Relaxed structures from a DFT study of interstitial Ni in Sb2Se3 (Pnma)

They can include metastable forms and reference structures, such as a clean host or a free molecule. Learned potentials proposed many of the starting structures, and made any amorphous part.

A periodic cell (NiSb24Se36, charge +1, atomic moments summing to 0.9 μB), relaxed in r2SCAN+rVV10 with forces of up to 0.12 eV/Å left:
61
Lattice="0 0 -11.609 0 -11.9659 0 -12.0115 0 0" pbc="T T T"
Ni -8.354 -8.953 -11.472
Sb -4.175 -4.956 -11.175
Sb -4.19 -0.989 -11.175
Sb -4.267 -8.965 -11.141
Se -10.604 -9.048 -10.972
Se -10.411 -5.083 -10.949
Se -10.432 -1.05 -10.943
Se -6.621 -4.986 -10.169
Se -6.623 -1.011 -10.165
Se -6.624 -8.966 -9.922
Sb -11.578 -3.062 -9.583
Sb -11.662 -11.093 -9.517
Sb -11.656 -6.997 -9.549
Se -3.442 -6.959 -9.355
Se -3.436 -2.997 -9.354
Se -3.465 -10.983 -9.346
Se -9.477 -11.008 -8.022
Se -9.477 -7.028 -8.021
Se -9.436 -3.039 -8.012
Sb -5.641 -10.944 -7.759
Sb -5.616 -6.975 -7.776
Sb -5.584 -2.975 -7.713
Se -0.608 -9.003 -7.263
Se -0.597 -5.004 -7.252
Se -0.596 -1.048 -7.279
Se -4.449 -8.956 -6.44
Se -4.401 -4.933 -6.384
Se -4.412 -0.994 -6.395
Sb -10.241 -9.021 -6.205
Sb -10.229 -5.039 -6.203
Sb -10.235 -1.048 -6.206
Sb -1.717 -10.977 -5.341
Sb -1.708 -6.985 -5.34
Sb -1.702 -3.013 -5.305
Se -7.496 -11.007 -5.175
Se -7.5 -7.024 -5.173
Se -7.487 -3.025 -5.187
Se -11.348 -11.001 -4.296
Se -11.343 -7.019 -4.285
Se -11.323 -3.019 -4.272
Sb -6.254 -5.035 -3.905
Sb -6.256 -1.018 -3.899
Sb -6.42 -9.004 -3.694
Se -2.504 -8.995 -3.56
Se -2.446 -5.002 -3.512
Se -2.474 -1.014 -3.522
Se -8.675 -9.026 -2.253
Se -8.51 -4.952 -2.336
Se -8.51 -1.055 -2.335
Sb -0.351 -8.972 -1.977
Sb -0.285 -4.983 -1.932
Sb -0.325 -0.977 -1.935
Se -5.275 -10.977 -1.517
Se -5.279 -6.988 -1.544
Se -5.309 -2.995 -1.52
Se -1.531 -10.957 -0.593
Se -1.503 -6.962 -0.605
Se -1.481 -2.988 -0.585
Sb -7.652 -11.234 -0.515
Sb -7.629 -6.699 -0.492
Sb -7.702 -2.995 -0.502

A periodic cell (NiSb24Se36), relaxed in r2SCAN+rVV10:
61
Lattice="0 0 -11.609 0 -11.9659 0 -12.0115 0 0" pbc="T T T"
Sb -4.327 -8.975 -11.179
Sb -4.291 -4.996 -11.201
Sb -4.306 -0.985 -11.198
Se -10.503 -5.011 -10.96
Se -10.496 -1.028 -10.963
Se -10.493 -9.006 -10.942
Se -6.708 -5.006 -10.158
Se -6.706 -0.993 -10.161
Se -6.697 -8.982 -10.12
Sb -11.674 -11.005 -9.582
Sb -11.692 -6.991 -9.578
Sb -11.723 -3.014 -9.627
Se -3.481 -10.975 -9.394
Se -3.489 -6.979 -9.392
Se -3.508 -2.994 -9.404
Se -9.475 -10.999 -8.075
Se -9.478 -6.96 -8.082
Se -9.507 -2.994 -8.098
Sb -5.644 -10.945 -7.808
Sb -5.651 -6.944 -7.804
Sb -5.643 -2.969 -7.774
Se -0.623 -4.998 -7.287
Se -0.63 -0.97 -7.275
Se -0.572 -8.975 -7.196
Se -4.461 -8.94 -6.467
Se -4.45 -0.981 -6.453
Se -4.45 -4.947 -6.447
Sb -10.232 -4.948 -6.284
Sb -10.235 -1.029 -6.282
Sb -10.145 -8.962 -6.23
Sb -1.754 -10.914 -5.294
Sb -1.739 -6.991 -5.301
Sb -1.725 -2.974 -5.345
Se -7.522 -11.025 -5.247
Se -7.527 -7.004 -5.24
Se -7.549 -3.03 -5.205
Se -11.339 -2.993 -4.335
Se -11.354 -11.085 -4.213
Se -11.324 -6.888 -4.242
Sb -6.375 -9.01 -3.899
Sb -6.383 -5.016 -3.828
Sb -6.375 -1.032 -3.836
Ni -10.619 -9.004 -3.593
Se -2.504 -8.949 -3.507
Se -2.503 -4.962 -3.542
Se -2.51 -1.004 -3.54
Se -8.631 -8.99 -2.372
Se -8.587 -4.995 -2.292
Se -8.585 -1.016 -2.303
Sb -0.354 -4.926 -1.917
Sb -0.343 -0.984 -1.946
Sb -0.345 -8.934 -1.8
Se -5.427 -10.961 -1.549
Se -5.424 -7.007 -1.547
Se -5.394 -3.001 -1.542
Se -1.566 -11.006 -0.602
Se -1.595 -6.836 -0.562
Se -1.585 -2.954 -0.59
Sb -7.817 -11.019 -0.509
Sb -7.795 -6.954 -0.474
Sb -7.767 -3.01 -0.465

A periodic cell (NiSb48Se72), relaxed in r2SCAN+rVV10:
121
Lattice="0 11.9659 11.609 0 11.9659 -11.609 -12.0115 0 11.609" pbc="T T T"
Se -0.584 10.966 -7.328
Se -0.585 14.933 -7.318
Sb -1.72 8.976 -5.372
Sb -1.694 12.948 -5.363
Sb -6.378 10.954 -3.783
Se -2.501 7.004 -3.562
Se -2.502 10.964 -3.562
Se -2.497 14.931 -3.565
Se -8.56 10.924 -2.239
Sb -0.356 2.995 -1.986
Sb -0.349 6.987 -1.967
Sb -0.347 10.962 -1.974
Sb -0.345 14.926 -1.975
Sb -0.348 18.904 -1.973
Se -5.389 8.982 -1.453
Se -5.388 16.927 -1.452
Se -5.453 12.954 -1.355
Se -1.538 5.001 -0.627
Se -1.546 8.978 -0.618
Se -1.547 12.944 -0.624
Se -1.546 16.918 -0.621
Se -1.54 20.899 -0.631
Sb -7.795 8.913 -0.456
Sb -7.891 12.949 -0.389
Sb -4.266 6.993 0.465
Sb -4.271 11.002 0.513
Sb -4.278 14.918 0.513
Sb -4.267 18.925 0.464
Se -10.512 10.929 0.602
Se -6.651 6.956 1.511
Se -6.679 10.844 1.618
Se -6.685 15.061 1.619
Sb -11.671 12.96 1.925
Ni -7.422 12.946 2.215
Se -3.471 4.972 2.257
Se -3.483 8.953 2.282
Se -3.497 12.956 2.31
Se -3.484 16.957 2.281
Se -3.471 20.936 2.257
Se -9.48 8.929 3.538
Se -9.414 12.951 3.458
Se -9.475 16.966 3.545
Sb -5.627 4.962 3.847
Sb -5.626 20.964 3.846
Sb -5.649 8.923 3.864
Sb -5.648 17 3.865
Sb -5.662 12.955 3.993
Se -0.631 6.978 4.321
Se -0.647 10.957 4.337
Se -0.649 14.94 4.334
Se -0.629 18.924 4.317
Se -4.457 2.968 5.205
Se -4.448 6.912 5.223
Se -4.456 10.858 5.236
Se -4.461 15.054 5.235
Se -4.444 19.005 5.221
Se -4.46 22.949 5.208
Sb -10.217 10.913 5.335
Sb -10.217 14.972 5.341
Sb -10.255 6.944 5.364
Sb -10.258 18.944 5.371
Sb -1.723 4.963 6.243
Sb -1.752 8.957 6.256
Sb -1.756 12.952 6.264
Sb -1.749 16.944 6.256
Se -7.537 4.953 6.449
Se -7.559 0.981 6.463
Se -7.546 8.94 6.464
Se -7.537 12.948 6.483
Se -7.547 16.953 6.462
Se -7.538 20.939 6.451
Se -11.37 4.983 7.307
Se -11.334 8.98 7.268
Se -11.324 12.952 7.283
Se -11.337 16.913 7.276
Sb -6.377 2.964 7.825
Sb -6.353 6.942 7.806
Sb -6.358 10.928 7.825
Sb -6.353 14.955 7.824
Sb -6.351 18.938 7.805
Se -2.509 6.934 8.052
Se -2.535 10.948 8.068
Se -2.533 14.955 8.068
Se -8.559 3.012 9.366
Se -8.542 6.984 9.359
Se -8.541 10.958 9.376
Se -8.54 14.946 9.375
Se -8.542 18.917 9.358
Sb -0.359 10.935 9.621
Se -5.368 8.962 10.125
Se -5.368 12.954 10.12
Se -5.369 16.945 10.128
Se -1.53 12.952 10.982
Sb -7.794 5.012 11.153
Sb -7.748 8.969 11.186
Sb -7.751 12.947 11.178
Sb -7.751 16.924 11.186
Sb -4.257 10.962 12.056
Sb -4.26 14.954 12.058
Se -10.505 3.014 12.21
Se -10.48 6.988 12.248
Se -10.478 10.967 12.249
Se -10.479 14.93 12.245
Se -10.485 18.911 12.244
Se -6.652 6.982 13.118
Se -6.64 10.961 13.106
Se -6.642 14.943 13.106
Sb -11.67 4.997 13.61
Sb -11.66 8.982 13.608
Sb -11.666 12.951 13.611
Sb -11.666 16.923 13.6
Sb -11.676 20.913 13.602
Se -3.474 12.952 13.866
Se -9.491 8.981 15.179
Se -9.497 12.948 15.183
Se -9.491 16.916 15.167
Sb -5.633 12.963 15.448
Sb -10.272 10.957 16.992
Sb -10.274 14.939 16.986
Se -11.375 8.953 18.922
Se -11.39 12.954 18.927

A periodic cell (NiSb24Se36, charge +3, atomic moments summing to 1 μB), relaxed in r2SCAN+rVV10:
61
Lattice="0 0 -11.609 0 -11.9659 0 -12.0115 0 0" pbc="T T T"
Sb -4.248 -8.981 -11.076
Sb -4.306 -4.959 -11.134
Se -10.513 -1.028 -11.059
Sb -4.259 -0.939 -11.091
Se -10.508 -8.986 -11.049
Se -10.518 -5.003 -10.999
Se -6.694 -4.972 -10.073
Se -6.651 -8.898 -10.013
Se -6.666 -1.039 -10.025
Sb -11.725 -10.986 -9.763
Sb -11.704 -7.001 -9.646
Sb -11.7 -2.997 -9.638
Ni -7.489 -10.951 -9.256
Se -3.475 -10.956 -9.269
Se -3.487 -6.953 -9.32
Se -3.494 -2.986 -9.327
Se -9.541 -10.981 -8.147
Se -9.486 -6.995 -8.133
Se -9.485 -2.974 -8.132
Sb -5.669 -6.916 -7.767
Sb -5.669 -2.997 -7.764
Sb -5.563 -10.937 -7.53
Se -0.62 -8.992 -7.354
Se -0.631 -4.984 -7.379
Se -0.621 -0.984 -7.334
Se -4.458 -8.885 -6.366
Sb -10.234 -4.989 -6.376
Se -4.481 -4.948 -6.37
Se -4.45 -1.006 -6.369
Sb -10.289 -8.881 -6.236
Sb -10.276 -1.087 -6.23
Sb -1.673 -10.971 -5.374
Sb -1.708 -6.979 -5.403
Sb -1.69 -3.002 -5.4
Se -7.477 -10.994 -5.196
Se -7.546 -7.01 -5.141
Se -7.548 -3.016 -5.141
Se -11.299 -6.982 -4.408
Se -11.293 -3.002 -4.391
Se -11.307 -10.974 -4.323
Sb -6.324 -8.977 -3.799
Sb -6.319 -5.015 -3.846
Sb -6.332 -1.045 -3.807
Se -2.494 -8.956 -3.601
Se -2.449 -5.003 -3.611
Se -2.49 -1.013 -3.609
Se -8.582 -8.981 -2.309
Se -8.562 -4.991 -2.284
Se -8.579 -0.993 -2.299
Sb -0.352 -8.966 -1.991
Sb -0.344 -0.999 -1.997
Sb -0.348 -4.98 -1.914
Se -5.402 -7.004 -1.465
Se -5.413 -10.959 -1.43
Se -5.398 -2.96 -1.45
Se -1.576 -10.957 -0.689
Se -1.593 -6.963 -0.659
Se -1.589 -2.981 -0.67
Sb -7.865 -10.982 -0.608
Sb -7.815 -6.951 -0.516
Sb -7.811 -3.058 -0.492

A periodic cell (NiSb48Se72, charge +2), relaxed in r2SCAN+rVV10:
121
Lattice="0 11.9659 11.609 0 11.9659 -11.609 -12.0115 0 11.609" pbc="T T T"
Se -0.569 14.915 -7.38
Se -0.636 11.024 -7.265
Sb -1.711 9.005 -5.431
Sb -1.645 12.978 -5.135
Sb -1.657 16.829 -5.099
Sb -6.355 10.957 -3.87
Se -2.537 6.978 -3.614
Se -2.434 10.925 -3.543
Se -2.227 14.91 -3.127
Se -8.533 10.972 -2.299
Sb -0.357 6.914 -2.081
Sb -0.383 2.949 -2.049
Sb -0.28 10.883 -1.85
Sb -0.282 18.95 -1.85
Se -5.37 8.962 -1.531
Se -5.346 12.932 -1.496
Se -5.349 16.929 -1.499
Ni -0.87 14.915 -1.122
Se -1.56 4.945 -0.699
Se -1.553 8.884 -0.657
Se -1.552 20.947 -0.657
Se -1.581 12.747 -0.553
Sb -7.769 8.993 -0.517
Sb -7.736 12.943 -0.464
Se -1.576 17.082 -0.547
Sb -4.275 6.932 0.398
Sb -4.262 10.941 0.446
Sb -4.268 14.937 0.398
Sb -4.262 18.934 0.447
Se -10.493 10.957 0.539
Se -6.664 6.959 1.473
Se -6.649 10.937 1.516
Se -6.639 14.932 1.478
Sb -11.729 12.95 1.867
Se -3.461 4.96 2.216
Se -3.481 8.915 2.232
Se -3.494 12.943 2.248
Se -3.495 16.925 2.248
Se -3.48 20.954 2.229
Se -9.442 12.896 3.329
Se -9.444 16.941 3.328
Se -9.501 8.901 3.439
Sb -5.704 12.871 3.725
Sb -5.703 16.997 3.728
Sb -5.617 8.926 3.835
Sb -5.615 20.939 3.83
Sb -5.584 4.939 3.855
Se -0.706 14.915 4.209
Se -0.634 6.844 4.338
Se -0.683 10.887 4.271
Se -0.679 18.946 4.267
Sb -10.122 14.917 4.987
Sb -10.167 10.827 5.141
Se -4.534 14.931 5.124
Sb -10.169 19.001 5.134
Se -4.371 2.963 5.209
Se -4.421 6.936 5.203
Se -4.482 10.934 5.155
Se -4.481 18.93 5.155
Se -4.419 22.928 5.199
Sb -10.328 6.912 5.365
Sb -1.706 8.843 6.168
Sb -1.789 12.877 6.206
Sb -1.783 16.943 6.204
Se -7.554 0.984 6.382
Se -7.552 4.944 6.383
Se -7.539 8.948 6.416
Se -7.563 12.917 6.377
Se -7.564 16.95 6.378
Se -7.539 20.919 6.412
Se -11.395 4.952 7.22
Se -11.301 8.917 7.173
Se -11.155 12.816 7.274
Se -11.16 17.015 7.282
Sb -6.222 14.933 7.424
Sb -6.361 6.935 7.747
Sb -6.378 2.962 7.758
Sb -6.367 10.937 7.799
Sb -6.369 18.926 7.801
Se -2.541 10.884 7.993
Se -2.549 14.918 7.991
Se -2.437 6.937 8.072
Sb -11.034 14.915 8.873
Se -8.532 2.964 9.341
Se -8.539 6.925 9.315
Se -8.541 10.928 9.367
Se -8.416 14.929 9.355
Se -8.543 18.936 9.367
Sb -0.359 10.952 9.515
Se -5.373 8.935 10.078
Se -5.429 12.946 10.137
Se -5.426 16.922 10.136
Se -1.558 12.922 10.909
Sb -7.741 4.952 11.14
Sb -7.767 8.91 11.102
Sb -7.751 12.845 11.291
Sb -7.744 17.026 11.3
Sb -4.275 10.981 12.002
Sb -4.285 14.939 12.034
Se -10.522 2.954 12.131
Se -11.113 14.915 12.088
Se -10.497 6.915 12.153
Se -10.526 10.874 12.254
Se -10.522 18.958 12.254
Se -6.648 6.964 13.126
Se -6.663 10.942 13.079
Se -6.658 14.934 13.128
Sb -11.734 4.92 13.472
Sb -11.727 8.852 13.499
Sb -11.721 20.984 13.492
Sb -11.89 12.802 13.646
Sb -11.886 17.032 13.65
Se -3.463 12.941 13.822
Se -9.504 8.969 15.049
Se -9.56 12.96 14.986
Se -9.556 16.869 14.988
Sb -5.588 12.959 15.462
Sb -10.274 14.916 16.744
Sb -10.329 10.956 16.974
Se -11.304 8.947 18.789
Se -11.401 12.913 18.833

A periodic cell (NiSb48Se72), relaxed in r2SCAN+rVV10:
121
Lattice="0 11.9659 11.609 0 11.9659 -11.609 -12.0115 0 11.609" pbc="T T T"
Se -0.636 10.965 -7.291
Se -0.641 14.959 -7.296
Sb -1.744 12.96 -5.354
Sb -1.731 8.963 -5.339
Sb -6.34 10.941 -3.805
Se -2.512 6.997 -3.518
Se -2.53 10.975 -3.541
Se -2.521 14.957 -3.545
Se -8.538 10.933 -2.264
Sb -0.366 10.992 -1.96
Sb -0.362 14.955 -1.963
Sb -0.369 18.922 -1.957
Sb -0.347 7.035 -1.931
Sb -0.338 2.996 -1.794
Se -5.37 8.958 -1.488
Se -5.421 12.972 -1.516
Se -5.421 16.935 -1.518
Se -1.551 5.105 -0.563
Se -1.554 9.042 -0.583
Se -1.546 12.979 -0.602
Se -1.544 16.932 -0.599
Se -1.555 20.872 -0.58
Sb -7.798 12.909 -0.46
Sb -7.75 8.948 -0.429
Sb -4.284 10.98 0.436
Sb -4.31 14.959 0.445
Sb -4.284 18.931 0.439
Sb -4.256 6.986 0.453
Se -10.471 10.952 0.662
Se -6.645 6.984 1.512
Se -6.678 10.985 1.475
Se -6.689 14.949 1.49
Sb -11.67 12.947 2.024
Se -3.503 12.97 2.243
Se -3.496 16.938 2.248
Se -3.47 4.997 2.268
Se -3.496 9.008 2.251
Se -3.496 20.901 2.251
Se -9.477 8.992 3.552
Se -9.479 12.966 3.566
Se -9.48 16.956 3.569
Sb -5.647 5.004 3.821
Sb -5.651 8.995 3.841
Sb -5.655 12.975 3.837
Sb -5.657 16.94 3.829
Sb -5.654 20.917 3.834
Se -0.638 6.989 4.322
Se -0.618 10.989 4.36
Se -0.613 18.928 4.353
Se -0.56 14.956 4.451
Se -4.473 2.99 5.183
Se -4.461 7.002 5.178
Se -4.457 10.981 5.19
Se -4.458 14.956 5.181
Se -4.459 18.927 5.187
Se -4.462 22.903 5.176
Sb -10.219 7.029 5.343
Sb -10.269 10.984 5.382
Sb -10.27 14.96 5.372
Sb -10.27 18.935 5.386
Sb -1.744 4.995 6.259
Sb -1.732 8.994 6.274
Sb -1.742 13.004 6.333
Sb -1.735 16.917 6.326
Se -7.512 0.96 6.416
Se -7.511 5.01 6.414
Se -7.534 8.99 6.445
Se -7.541 12.968 6.446
Se -7.54 16.934 6.444
Se -7.533 20.914 6.445
Se -11.358 8.988 7.312
Se -11.372 12.971 7.303
Se -11.372 16.946 7.304
Se -11.335 5.093 7.422
Sb -6.348 2.982 7.738
Sb -6.346 6.99 7.808
Sb -6.356 10.975 7.807
Sb -6.351 14.949 7.809
Sb -6.354 18.921 7.803
Ni -10.606 2.983 8.04
Se -2.533 6.975 8.071
Se -2.519 10.955 8.097
Se -2.51 14.964 8.128
Se -8.605 2.983 9.264
Se -8.538 7.003 9.353
Se -8.532 10.979 9.371
Se -8.52 14.948 9.38
Se -8.526 18.92 9.373
Sb -0.344 10.917 9.672
Se -5.37 8.976 10.124
Se -5.356 12.963 10.143
Se -5.358 16.945 10.143
Se -1.543 12.857 11.039
Sb -7.796 5.006 11.152
Sb -7.751 8.98 11.181
Sb -7.743 12.952 11.191
Sb -7.744 16.938 11.191
Sb -4.255 10.962 12.063
Sb -4.249 14.96 12.071
Se -10.483 2.997 12.294
Se -10.47 7.006 12.276
Se -10.481 10.989 12.262
Se -10.459 14.956 12.269
Se -10.481 18.928 12.26
Se -6.679 6.957 13.085
Se -6.641 10.958 13.124
Se -6.628 14.95 13.126
Sb -11.671 5.014 13.636
Sb -11.671 8.998 13.615
Sb -11.645 12.976 13.636
Sb -11.647 16.943 13.632
Sb -11.672 20.926 13.61
Se -3.472 12.949 13.875
Se -9.478 8.961 15.164
Se -9.459 12.934 15.176
Se -9.458 16.983 15.169
Sb -5.647 12.945 15.432
Sb -10.223 10.927 16.957
Sb -10.137 14.965 17.027
Se -11.36 8.963 18.929
Se -11.342 12.852 19.042

A periodic cell (NiSb48Se72, charge +1, atomic moments summing to 0.9 μB), relaxed in r2SCAN+rVV10:
121
Lattice="0 11.9659 11.609 0 11.9659 -11.609 -12.0115 0 11.609" pbc="T T T"
Se -0.59 10.968 -7.318
Se -0.588 14.939 -7.321
Sb -1.715 8.973 -5.371
Sb -1.691 12.958 -5.359
Sb -6.33 10.968 -3.82
Se -2.51 7.003 -3.553
Se -2.501 10.965 -3.566
Se -2.512 14.939 -3.558
Se -8.536 10.968 -2.242
Sb -0.363 2.997 -1.981
Sb -0.359 6.989 -1.954
Sb -0.354 10.965 -1.967
Sb -0.352 14.935 -1.974
Sb -0.361 18.915 -1.956
Se -5.395 8.988 -1.439
Se -5.371 12.958 -1.387
Se -5.393 16.922 -1.438
Se -1.549 5.003 -0.622
Se -1.549 8.981 -0.606
Se -1.543 12.953 -0.62
Se -1.548 16.921 -0.609
Se -1.549 20.906 -0.621
Sb -7.807 12.95 -0.518
Sb -7.8 8.892 -0.449
Sb -4.27 6.991 0.46
Sb -4.262 10.986 0.538
Sb -4.265 14.935 0.538
Sb -4.27 18.931 0.461
Se -10.503 10.936 0.605
Se -6.662 6.962 1.505
Se -6.683 10.823 1.619
Se -6.684 15.089 1.621
Sb -11.676 12.956 1.921
Ni -7.424 12.953 2.22
Se -3.484 4.977 2.265
Se -3.491 8.944 2.296
Se -3.485 12.957 2.318
Se -3.489 16.975 2.295
Se -3.485 20.94 2.266
Se -9.472 8.939 3.541
Se -9.444 12.955 3.47
Se -9.476 16.97 3.551
Sb -5.642 4.962 3.839
Sb -5.643 20.961 3.839
Sb -5.674 8.914 3.857
Sb -5.672 17.009 3.858
Sb -5.614 12.962 4.016
Se -0.629 6.977 4.317
Se -0.646 10.965 4.332
Se -0.647 14.944 4.328
Se -0.631 18.925 4.308
Se -4.463 2.972 5.201
Se -4.459 6.919 5.223
Se -4.458 10.903 5.215
Se -4.457 15.017 5.216
Se -4.46 18.998 5.223
Se -4.462 22.944 5.201
Sb -10.26 6.95 5.359
Sb -10.232 10.907 5.361
Sb -10.231 14.984 5.362
Sb -10.257 18.954 5.369
Sb -1.715 4.96 6.243
Sb -1.731 8.952 6.265
Sb -1.742 12.956 6.274
Sb -1.731 16.957 6.263
Se -7.539 0.989 6.448
Se -7.488 12.956 6.435
Se -7.551 4.945 6.479
Se -7.532 8.943 6.469
Se -7.53 16.966 6.468
Se -7.55 20.966 6.48
Se -11.363 4.986 7.317
Se -11.331 8.984 7.275
Se -11.326 12.949 7.301
Se -11.332 16.929 7.282
Sb -6.33 2.969 7.788
Sb -6.34 6.946 7.816
Sb -6.345 10.934 7.847
Sb -6.345 14.969 7.847
Sb -6.34 18.958 7.813
Se -2.51 6.935 8.055
Se -2.539 10.947 8.071
Se -2.539 14.966 8.07
Se -8.535 2.974 9.367
Se -8.542 6.987 9.356
Se -8.541 10.973 9.36
Se -8.541 14.936 9.361
Se -8.539 18.919 9.357
Sb -0.366 10.943 9.63
Se -5.37 8.964 10.121
Se -5.371 12.956 10.122
Se -5.371 16.951 10.123
Se -1.539 12.958 10.988
Sb -7.801 5.044 11.158
Sb -7.749 8.986 11.184
Sb -7.755 12.952 11.182
Sb -7.751 16.915 11.184
Sb -4.258 10.965 12.06
Sb -4.262 14.957 12.059
Se -10.502 3.007 12.213
Se -10.482 6.992 12.248
Se -10.473 10.967 12.245
Se -10.474 14.94 12.242
Se -10.484 18.923 12.244
Se -6.662 6.986 13.114
Se -6.646 10.964 13.102
Se -6.648 14.948 13.105
Sb -11.664 4.992 13.607
Sb -11.654 8.983 13.614
Sb -11.653 12.955 13.609
Sb -11.654 16.931 13.605
Sb -11.669 20.922 13.609
Se -3.486 12.959 13.871
Se -9.471 8.983 15.17
Se -9.484 12.951 15.179
Se -9.476 16.922 15.168
Sb -5.651 12.961 15.445
Sb -10.27 10.957 16.983
Sb -10.274 14.942 16.982
Se -11.367 8.959 18.935
Se -11.377 12.953 18.938

A periodic cell (NiSb24Se36, charge +2), relaxed in r2SCAN+rVV10:
61
Lattice="0 0 -11.609 0 -11.9659 0 -12.0115 0 0" pbc="T T T"
Sb -4.247 -8.965 -11.163
Sb -4.225 -4.983 -11.169
Sb -4.244 -1.001 -11.18
Se -10.493 -8.935 -10.941
Se -10.481 -5.006 -10.9
Se -10.518 -1.007 -10.929
Ni -9.764 -10.946 -10.23
Se -6.617 -8.986 -10.084
Se -6.613 -4.995 -10.11
Se -6.61 -0.987 -10.097
Sb -0.259 -10.964 -9.953
Sb -11.739 -6.933 -9.527
Sb -11.71 -3.052 -9.527
Se -3.459 -10.971 -9.351
Se -3.42 -6.977 -9.351
Se -3.417 -3 -9.364
Se -9.488 -6.992 -8.06
Se -9.467 -2.995 -8.062
Se -9.266 -10.985 -8.023
Sb -5.653 -10.95 -7.752
Sb -5.58 -6.957 -7.768
Sb -5.577 -2.977 -7.772
Se -0.635 -8.992 -7.348
Se -0.604 -4.977 -7.312
Se -0.624 -0.957 -7.341
Se -4.463 -8.955 -6.384
Se -4.44 -4.96 -6.379
Se -4.451 -0.98 -6.393
Sb -10.269 -8.979 -6.295
Sb -10.211 -4.989 -6.277
Sb -10.247 -1.005 -6.297
Sb -1.732 -10.942 -5.446
Sb -1.737 -2.967 -5.36
Sb -1.744 -6.936 -5.345
Se -7.56 -11.02 -5.188
Se -7.575 -7.024 -5.163
Se -7.566 -3.027 -5.165
Se -11.379 -10.958 -4.325
Se -11.338 -6.998 -4.335
Se -11.345 -2.959 -4.314
Sb -6.409 -9.01 -3.798
Sb -6.399 -5.031 -3.803
Sb -6.405 -1.038 -3.803
Se -2.503 -8.955 -3.582
Se -2.493 -0.985 -3.576
Se -2.448 -4.968 -3.535
Se -8.584 -9.01 -2.205
Sb -0.292 -8.887 -2.162
Se -8.57 -4.999 -2.215
Se -8.57 -0.99 -2.192
Sb -0.269 -1.029 -2.174
Sb -0.27 -4.961 -1.928
Se -5.358 -10.976 -1.484
Se -5.36 -6.996 -1.504
Se -5.356 -2.997 -1.487
Se -1.522 -10.929 -0.776
Se -1.473 -6.96 -0.646
Se -1.437 -2.935 -0.641
Sb -7.748 -10.99 -0.434
Sb -7.732 -6.983 -0.424
Sb -7.728 -3.038 -0.404

A periodic cell (NiSb24Se36, charge +2), relaxed in r2SCAN+rVV10 with forces of up to 0.14 eV/Å left:
61
Lattice="0 0 -11.609 0 -11.9659 0 -12.0115 0 0" pbc="T T T"
Sb -4.314 -8.985 -11.173
Sb -4.313 -5 -11.197
Sb -4.326 -1.027 -11.193
Se -10.561 -8.956 -11.048
Se -10.479 -5.019 -10.874
Se -10.464 -0.97 -10.867
Se -6.709 -5.03 -10.169
Se -6.717 -1.001 -10.153
Se -6.67 -9 -10.1
Sb -11.743 -10.956 -9.611
Sb -11.8 -6.969 -9.645
Sb -11.728 -2.988 -9.58
Se -3.438 -10.994 -9.413
Se -3.462 -6.99 -9.402
Se -3.514 -3.019 -9.407
Se -9.562 -7.012 -8.076
Se -9.49 -2.98 -8.08
Se -9.516 -10.874 -8.027
Sb -5.589 -10.97 -7.8
Sb -5.613 -6.979 -7.785
Sb -5.629 -2.99 -7.734
Se -0.637 -4.982 -7.265
Se -0.611 -0.951 -7.264
Se -0.728 -8.949 -7.232
Se -4.437 -8.962 -6.438
Sb -10.336 -8.926 -6.356
Se -4.433 -4.969 -6.411
Se -4.413 -1.01 -6.435
Sb -10.235 -4.917 -6.284
Sb -10.209 -1.037 -6.269
Sb -1.712 -2.946 -5.354
Se -7.511 -11.06 -5.268
Sb -1.778 -10.946 -5.262
Se -7.535 -7.019 -5.261
Sb -1.793 -6.941 -5.284
Se -7.532 -3.043 -5.204
Se -11.305 -2.971 -4.338
Se -11.344 -11.096 -4.196
Se -11.353 -6.821 -4.218
Sb -6.41 -9.028 -3.898
Sb -6.377 -5.049 -3.841
Sb -6.365 -1.041 -3.833
Ni -10.627 -8.958 -3.738
Se -2.505 -8.956 -3.5
Se -2.463 -4.917 -3.511
Se -2.459 -1.005 -3.494
Se -8.638 -9.006 -2.386
Se -8.583 -5.013 -2.289
Se -8.572 -1.026 -2.297
Sb -0.354 -8.947 -1.876
Sb -0.287 -4.89 -1.943
Sb -0.296 -1.004 -1.901
Se -5.414 -10.976 -1.555
Se -5.418 -7.032 -1.559
Se -5.401 -3.021 -1.527
Se -1.515 -10.947 -0.603
Se -1.502 -6.904 -0.634
Sb -7.777 -11.05 -0.482
Sb -7.777 -6.978 -0.476
Sb -7.788 -3.031 -0.495
Se -1.539 -2.946 -0.549
